DFT results

[r2SCAN] AgIn3P2Se2 (No. 115): average volume per atom = 26.9 Å³/atom
[HSE06] ordered ZnSn0.5Ge0.5N2 (No. 82) (remark: without LO-TO splitting): highest Γ-point phonon frequency = 742 cm-1
[HSE06] ordered CuIn0.5Al0.5S2 (No. 121), -4.5% uniaxial deformation along [001]: length of lattice vector a = 5.516 Å, lattice constant c = 10.38 Å, ρ = 4.177 g/cc, ⟨dNN⟩ = 2.304 Å, distance from sulfur to the closest atom in its first coordination shell = 2.264 Å, longest S–X distance (X = first-shell neighbor) = 2.479 Å
[BLYP] Fe4Sn3 (No. 139): DOS near EF (about ±0.2 eV) = 0.809 states/eV per atom, spin polarisation of the electronic states near the Fermi level = -37.95 %, maximum local spin moment = 2.430 Bohr magnetons
[PBEsol] Cs2Rb3AgO2Te (No. 25): average volume per atom = 35.0 Å³/atom
[PET-OMat-S (machine-learned potential)] VWIrAu (Pmmm): Hill-averaged shear modulus GH = 128.7 GPa, E_Hill = 329.3 GPa, polycrystalline Poisson's ratio ν (Hill average) = 0.279, longitudinal wave velocity of the polycrystalline aggregate = 4.949 km/s, transverse sound velocity vt of the polycrystalline aggregate = 2.739 km/s, Debye temperature (elastic) = 367.6 K
[LDA] PVO4 (No. 141): average volume per atom = 9.4 Å³/atom; vs lab value: PVO4 (Cmcm): volume 10.65 Å³/atom (diffraction)
[PBEsol] Rb2LaYO4 (P2/m): effective mass of electrons = 0.63 m_0
[PBEsol] FePt2Pd (P4/mmm) (remark: not the ground state): magnetization M = 0.93 Bohr magnetons per atom
[r2SCAN] NbPt (No. 38), -0.5% uniaxial deformation along [001]: average volume per atom = 16.6 Å³/atom
[optPBE-vdW] rock-salt GaTe (No. 225), biaxially strained by +1.5% in the (001) plane (remark: without LO-TO splitting): highest Γ-point phonon frequency = 90 cm-1; vs lab value: unstrained GaTe (monoclinic layered, C2/m): highest zone-centre phonon 283 cm⁻¹ (single crystal, 300 K, micro-Raman)
[SevenNet-0 (machine-learned potential)] Sc2GaC (No. 194): formation enthalpy = -0.59 eV/atom
[PET-OMAD-S (machine-learned potential)] GaN (No. 36): elastic constant C44 = 87.41 GPa, maximum zone-centre phonon frequency ω_max of the modelled cell = 673.5 cm-1, polycrystalline Poisson's ratio ν (Hill average) = 0.263, longitudinal wave velocity of the polycrystalline aggregate = 7.224 km/s, transverse sound velocity vt of the polycrystalline aggregate = 4.095 km/s, Debye temperature (elastic) = 602.6 K; vs lab value: GaN (P63mc): Poisson's ratio 0.23 (biaxial strain, survey of literature data, x-ray lattice strain), longitudinal speed of sound 7.8 km/s (from the single-crystal elastic constants), transverse speed of sound 4.444 km/s (single crystal, average of measured single-crystal elastic constants), Debye temperature 600 K (298 K)
[EAM (force field)] TaWMo3 (I4mm) (remark: without LO-TO splitting): highest Γ-point phonon frequency = 220 cm-1
[PET-OMat-S (machine-learned potential)] CoWMo6 (No. 12) (remark: not the ground state): Debye temperature (elastic) = 405.1 K
[LDA] In2Si4O11 (No. 2) (remark: doubtful): hole eff. mass (directional harmonic avg.) = 5.905 m_0
[SevenNet-l3i5 (machine-learned potential)] ordered CaSe0.25Te0.75 (No. 65) (remark: without LO-TO splitting): highest Γ-point phonon frequency = 222 cm-1
[r2SCAN] RuCu8 (No. 139): average volume per atom = 11.8 Å³/atom
[PET-OMat-S (machine-learned potential)] ZrTaWMo (No. 6): softest optical mode frequency at q = 0 (negative if unstable) = 112.6 cm-1
[PET-OMat-S (machine-learned potential)] ordered LaTa0.5Nb1.5Au2 (No. 21) (remark: without LO-TO splitting): highest Γ-point phonon frequency = 189 cm-1
[PET-OMAD-S (machine-learned potential)] ordered LiAl0.5In0.5Se2 (No. 82): Hill-averaged shear modulus GH = 14.79 GPa, E_Hill = 38.95 GPa, elastic constant C11 = 47.75 GPa, elastic constant C12 = 25.79 GPa, elastic constant C13 = 30.93 GPa, elastic constant C33 = 49.68 GPa
[HSE06] NiPd3Si8 (No. 221): average volume per atom = 15.2 Å³/atom
[LDA] Co2FeSi (Fm-3m): DOS near EF (about ±0.2 eV) = 1.467 states/eV per atom, mean magnitude of the group velocity on the Fermi surface = 1.861 10⁵ m/s, spin polarisation of the electronic states near the Fermi level = -71.29 %, maximum local spin moment = 2.460 Bohr magnetons; vs lab value: ordered moment 2.6 μB (L2_1 full Heusler, for Fe, 300 K, XMCD at L2)
[PET-MAD-S 1.6 (machine-learned potential)] YAu2Ga3 (No. 191): Hill-averaged shear modulus GH = 18.74 GPa, E_Hill = 52.84 GPa, elastic constant C11 = 128.4 GPa, elastic constant C12 = 80.30 GPa, elastic constant C13 = 79.30 GPa, elastic constant C33 = 147.6 GPa